First-principles data

- cubic La3SiO in Pm-3m, #221: r²SCAN volume 24.4 A^3/atom
- orthorhombic barium lutetium gold selenide (BaLuAuSe3) in Cmcm, #63: rev-vdW-DF2 net magnetization 0.00 μ_B/atom
- trigonal Eu6N3Br2F in P-3m1, #164: r²SCAN D_calc 7.58 g/cm³, energy relative to competing phases 9 meV/atom, cohesive energy 4.38 eV/atom, total density of states (TDOS) at E_F 0.54 per eV per atom
- tetragonal sodium strontium lanthanum telluride (NaSr2LaTe4) in P4/nmm, #129: r²SCAN volume 36.2 A^3/atom
- monoclinic lutetium tantalate in P21, #4: r²SCAN volume 11.6 A^3/atom [measured: LuTaO4 (P2/c): volume = 11.92 Å³/atom (diffraction)]
- rhombohedral KNbI3Br3 in R3m, #160: r2SCAN+rVV10 net magnetization 0.00 μ_B/atom
- tetragonal praseodymium oxytelluride in I4/mmm, #139: r2SCAN+rVV10 G 40 GPa, elastic modulus 102 GPa
- orthorhombic MnBrCl in Pmn21, #31: r2SCAN+U net magnetization 0.00 μ_B/atom
- orthorhombic BaCS3 in Pnma, #62: PBE net magnetization 0.00 μ_B/atom
- Al3SbSe4 in C2/m: r2SCAN+rVV10 weight loss as selenium in the first decomposition step 15.2 %
- monoclinic MnFeP2O7 in Pc, #7: r2SCAN+U maximum on-site magnetic moment 4.10 Bohr magnetons, saturation magnetization 0.00 T, energy by which FM order is favored over the best competing order -4.6 meV per magnetic atom
- orthorhombic Y3Mn2As2F7 in Immm, #71: r2SCAN+U maximum on-site magnetic moment 4.25 Bohr magnetons, saturation magnetization 0.00 T, energy by which FM order is favored over the best competing order -292.1 meV per magnetic atom